{"compound": "Si5C3Ge2", "space_group": "I-4m2, No. 119", "system": "+3% biaxial strain in the (001) plane", "method": "SevenNet-0 (machine-learned potential)", "remark": "doubtful: it relaxed to a cell whose proportions differ from the given one's by over 8%", "E_strained − E_unstrained [meV per atom]": 12.71, "average in-plane stress (tensile positive) [GPa]": 4.860}
{"compound": "Cd2SSe", "space_group": "Pmn21", "method": "PBE", "calculated band-gap energy [eV]": 0.8}
{"compound": "Cr2Ga", "space_group": "I4/mmm, No. 139", "system": "on the lattice of Cr2Al", "method": "PBEsol", "calculated band-gap energy [eV]": 0.0}
{"compound": "NiAs-type SnCu", "system": "at 6 GPa", "method": "PBE", "mean atomic volume [Å³ per atom]": 18, "observed": "SnCu (P63/mmc) at ambient pressure: volume 19.33 Å³/atom (diffraction)"}